1. CdVO3 (Cmmm): revTPSS magnetization M 0.20 μB per atom [experimental value: CdVO3 (Pnma): net moment 0.2 μB/atom (roughly, at 2 K, by SQUID magnetometry, on a polycrystal)]
2. AuLi5Cl6 (R3): PBE conduction-band effective mass 0.60 m_0
3. AgReS4 (I41/amd): PBE enthalpy of formation 0.01 eV/atom
4. Ba2SrTi3O9 (#25): PBE (remark: doubtful: the cell's symmetry or starting geometry may have kept it from a lower structure) conduction-band effective mass 0.65 m_0